Computed values

Within HSE, substitutional indium on the mercury site (InHg) (next to 3 Se and 1 Te) in HgSeTeZn (R3m, rhombohedral) (1 of 8 replaced) is found to have a theoretical largest E$_g$ near the Fermi energy of 0.406 eV and a theoretical energy separation between the highest filled and lowest empty states of 0.000 eV.
Substitutional manganese on the lithium site (MnLi) (site 1 of 2) in lithium hexafluoroplumbate (R3, rhombohedral) (1 of 8 replaced) was studied in HISS, where its theoretical largest E$_g$ near the Fermi energy equals 4.392 eV, its theoretical energy separation between the highest filled and lowest empty states equals 0.119 eV, its total spin magnetic moment of the cell equals 6 Bohr magnetons and its maximum local spin moment equals 4.157 Bohr magnetons.
zincblende gallium arsenide was studied in r2SCAN0, where its theoretical largest E$_g$ near the Fermi energy equals 2.200 eV and its theoretical energy separation between the highest filled and lowest empty states equals 2.200 eV. When it is measured, the band gap is 1.42 eV (zincblende, 300 K, spectroscopic ellipsometry).
Within HSE, substitutional cadmium on the indium site (CdIn) in hexagonal gadolinium indate (1 of 6 replaced) is found to have a theoretical largest E$_g$ near the Fermi energy of 2.579 eV, a theoretical energy separation between the highest filled and lowest empty states of 0.690 eV, a total spin magnetic moment of the cell of 41 Bohr magnetons and a maximum local spin moment of 6.939 Bohr magnetons.
Within GW (G₀W₀@HSE06), Cd$_2$SSe (Pmm2, orthorhombic) is found to have a theoretical largest E$_g$ near the Fermi energy of 1.735 eV and a theoretical energy separation between the highest filled and lowest empty states of 1.735 eV.
Within HSE, substitutional calcium on the magnesium site (CaMg) in MgMo$_3$S$_4$ (P$\bar{1}$, triclinic) (1 of 4 replaced) is found to have a theoretical largest E$_g$ near the Fermi energy of 1.873 eV and a theoretical energy separation between the highest filled and lowest empty states of 1.873 eV.
Within optB88-vdW, a neutral lead vacancy defect (VPb) (site 2 of 2) in CdPb$_4$S$_5$ (Immm, orthorhombic) (periodic cell with 30 atoms) is found to have a theoretical largest E$_g$ near the Fermi energy of 0.975 eV and a theoretical energy separation between the highest filled and lowest empty states of 0.000 eV.
Within HSE, trigonal selenium is found to have a theoretical largest E$_g$ near the Fermi energy of 1.270 eV and a theoretical energy separation between the highest filled and lowest empty states of 1.270 eV. As measured, it has a band gap of 1.8 eV (hexagonal selenium, quoted experimental value).
Substitutional niobium on the hafnium site (NbHf) in HfO$_4$Sn (I$\bar{4}$m2, tetragonal) (1 of 5 replaced) was studied in WC, where its theoretical largest E$_g$ near the Fermi energy equals 2.860 eV and its theoretical energy separation between the highest filled and lowest empty states equals 0.000 eV.
Within rev-vdW-DF2, substitutional antimony on the sulfur site (SbS) in Al$_2$Na$_2$SSe$_3$ (C2, monoclinic) (1 of 6 replaced) is found to have a theoretical largest E$_g$ near the Fermi energy of 1.534 eV and a theoretical energy separation between the highest filled and lowest empty states of 0.485 eV.
CdMgSe$_4$Zn$_2$ (Pmm2, orthorhombic) was studied in HSE, where its theoretical largest E$_g$ near the Fermi energy equals 2.266 eV and its theoretical energy separation between the highest filled and lowest empty states equals 2.266 eV.
barium orthovanadate (R$\bar{3}$m, rhombohedral) was studied in GW (G₀W₀@PBE), where its theoretical largest E$_g$ near the Fermi energy equals 6.306 eV and its theoretical energy separation between the highest filled and lowest empty states equals 6.306 eV. Experimentally, it has an optical gap of 4.0 eV (rhombohedral, fundamental absorption boundary, optical absorption).
Within HSE, a neutral carbon vacancy defect (VC) (site 4 of 4) in C$_8$Si$_7$Sn (C2, monoclinic) (periodic cell with 48 atoms) is found to have a theoretical largest E$_g$ near the Fermi energy of 1.359 eV and a theoretical energy separation between the highest filled and lowest empty states of 0.719 eV.
Within DD-RSH-CAM, calcium metavanadate (C2/m, monoclinic) is found to have a theoretical largest E$_g$ near the Fermi energy of 6.386 eV and a theoretical energy separation between the highest filled and lowest empty states of 6.386 eV.
Within HSE06+D3(BJ), substitutional iodine on the tellurium site (ITe) (site 3 of 4) in Ga$_5$InS$_2$Te$_4$ (Cm, monoclinic) (doped with 25% iodine) is found to have a theoretical largest E$_g$ near the Fermi energy of 0.894 eV and a theoretical energy separation between the highest filled and lowest empty states of 0.000 eV.
Within DSH, substitutional calcium on the magnesium site (CaMg) (next to 2 S and 4 Se) in Mg$_5$S$_4$Se (I4/mmm, tetragonal) (1 of 25 replaced) is found to have a theoretical largest E$_g$ near the Fermi energy of 4.106 eV and a theoretical energy separation between the highest filled and lowest empty states of 4.106 eV.